DFT results

- rhombohedral WZr$_3$HfC$_5$ [R3m, rhombohedral], uniaxial ε_[11$\bar{2}$0] = +3%, ε$_⊥$ = 0: PBEsol density of states within about 0.2 eV of the Fermi level 0.233 states/eV per atom, energy relative to the unstrained cell 16.05 meV/atom, uniaxial stress, positive in tension 13.91 GPa
- orthorhombic ScNbO$_4$ (scandium niobate) [Cmmm, orthorhombic], uniaxial strain ε = +1.5% along [100]: HSE06 computed smallest direct gap 3.521 eV [expt.: ScNbO4 (P2/c): optical gap 4.8 eV (from a fit with excitons, not a Tauc plot, at room temperature, by diffuse reflectance, on a powder)]
- tetragonal CrTi$_4$N$_5$ [I4/m, tetragonal]: HSE06 largest spin moment on one atom 2.633 μB
- tetragonal ordered Ge$_{0.5}$Si$_{2.5}$N$_4$ [I$\bar{4}$, tetragonal], (110)-plane biaxial strain: +2%, cell clamped out of plane: r2SCAN computed smallest direct gap 4.020 eV
- cubic Cu$_2$O (cuprous oxide) [Pn$\bar{3}$m, cubic], +1.5% equibiaxial strain in (001): PET-OMat-S (machine-learned potential) volume 13.1 Å³ per atom [expt.: unstrained Cu2O (Pn-3m): volume 12.96 Å³/atom (diffraction)]
- cubic NiFeCr$_6$ [Pm$\bar{3}$, cubic]: SevenNet-l3i5 (machine-learned potential) volume 11.5 Å³ per atom
- orthorhombic Al$_3$P$_2$As [Pmm2, orthorhombic]: PET-OMat-S+D3(BJ) (machine-learned potential) energy of formation -0.52 eV per atom
- rhombohedral LiInTe$_2$ (lithium indium telluride) [R3m, rhombohedral], -1% equibiaxial strain in (0001): PBE volume 33.7 Å³ per atom
- Pt2NBr [P-4m2]: MACE-MPA-0 (machine-learned potential) (remark: doubtful: it relaxed to a cell whose proportions differ from the given one's by over 8%) energy of formation 0.39 eV per atom
- NaAgH2O2 [P21212]: PBE0@PBE computed band gap 3.26 eV
- HSnPSe3, sheet: LDA ionization potential 5.49 eV
- tetragonal ordered Mo$_{0.5}$W$_{0.5}$S$_3$ [P4mm, tetragonal]: PET-OMAD-S (machine-learned potential) (remark: doubtful: it relaxed to a cell whose proportions differ from the given one's by over 8%) lowest optical phonon at the zone centre (negative if imaginary) -92.09 cm⁻¹